DFT results

ScOs2 in P63/mmc was studied in PBE0, where its spin moment of osmium equals 0.40 μ_B.
Within DFT (LDA), beta-pyrochlore KOs2O6 is found to have a spin moment of osmium of 0.00 μ_B.
Within DFT (LDA), LaOs2 in #194 is found to have a spin moment of osmium of 0.00 μ_B.
LiCa3OsO6 in #167 was studied in rev-vdW-DF2, where its spin moment of osmium equals 1.20 μ_B. Measurements on LiCa3OsO6 (R-3c) find an ordered moment of 2.2 μB (for Os, neutron powder diffraction).
CsOs2O6 in Fd-3m was studied in vdW-DF-cx, where its spin moment of osmium equals 0.00 μ_B.
Within SCAN, rutile OsO2 is found to have a spin moment of osmium of 0.41 μ_B.
orthorhombic perovskite NaOsO3 was studied in DFT-PBE, where its spin moment of osmium equals 0.76 μ_B. As measured, NaOsO3 (Pnma) has an ordered moment of 1 μB (for Os, by neutrons and x-rays).
C14 YOs2 was studied in LAK, where its spin moment of osmium equals 0.54 μ_B.
RbOs2O6 in #227 was studied in r2SCAN+D4, where its spin moment of osmium equals 0.65 μ_B.